compound  space group  theory  calculated VBM–CBM gap [eV]  expt.
Gd6SnSb  Fm-3m  DFT (r2SCAN)  0.0  -
Au2RbSb  P6222, #180  hybrid DFT (HSE06)  1.8  -
Hf2SrRaO6  Pmma, #51  DFT (r2SCAN)  4.3  -
Sn2FeZr5  I4/mcm, #140  DFT (r2SCAN)  0.0  -
GaTlCs2F6  Fm-3m, #225  hybrid DFT (HSE06)  6.1  -
SnCsBrCl2 perovskite  P4/mmm, #123  DD-r²SCANH with spin-orbit coupling  0.8  SnCsBrCl2 (alloy, Pm-3m): band gap 2.42 eV (diffuse reflectance)
TaCsSe3  Pnma, #62  r²SCAN+rVV10  0.6  -
B2SeS2  Cm  hybrid DFT (HSE06)  2.1  -
Cs2Fe2O9As2  P-3m1, #164  r²SCAN+U  3.1  -
CrVP2O8F2  P-1, #2  r²SCAN+U  0.6  -
rhombohedral GeTe  -  DFT (PBE)  0.6  optical gap 0.8 eV (crystalline, approximate absorption edge, probably Burstein-shifted above the true gap)
ZrSnS3  Pnma  hybrid DFT (HSE06)  1.5  band gap 1.16 eV (powder, optical measurement)
Ni2B7P11  Imm2, #44  DFT (PBE)  0.0  -
Cs3CuC4  R-3m  hybrid DFT (HSE06)  3.9  -
MoVO5  P4/n, #85  HSE06+D3  1.7  optical gap 0.9 eV (direct allowed extrapolation, lower of two edges, photoacoustic spectroscopy)
CrFeTeO6  P42nm, #102  r²SCAN+U  1.7  -
PdS2Cl6  P-1, #2  hybrid DFT (HSE06)  2.8  -
TiLi2O3  C2/m, #12  hybrid DFT (HSE06)  4.7  -
Mn4PN5  C2, #5  DFT (r2SCAN)  0.0  -
CrMn2As2  C2/m  DFT (r2SCAN)  0.0  -
Cu2LaO4  I41/a, #88  DFT (PBEsol)  0.0  -
Tl2HgSiTe4  I-42m  hybrid DFT (HSE06)  0.9  -
CsAu  Fm-3m  hybrid DFT (HSE06)  2.5  CsAu (Pm-3m): band gap 2.5 eV
Ag3Na4Cl7  R-3m, #166  DD-RSH-CAM with spin-orbit coupling  5.2  -
Cs2RbLuCl6  Fm-3m  r²SCAN0  7.5  -
Ni3TlO6  C2/m, #12  r²SCAN+U  0.4  -
SrCsBr2Cl  Cmcm, #63  G0W0 with spin-orbit coupling  7.5  -
VLaO4  I41/a, #88  DFT (PBE)  3.1  VLaO4 (monoclinic monazite, P21/c): band gap 3.4 eV (powder, 300 K, diffuse reflectance)
EuMg  Pm-3m  DFT (r2SCAN)  0.0  -
Ca4SrO5  Immm, #71  hybrid DFT (HSE06)  5.1  -
PtBa3  R-3, #148  hybrid DFT (HSE06)  0.0  -
stannite ZnCu2GeS4  I-42m, #121  hybrid DFT (HSE06)  1.7  band gap 2.25 eV (stannite, 300 K, direct)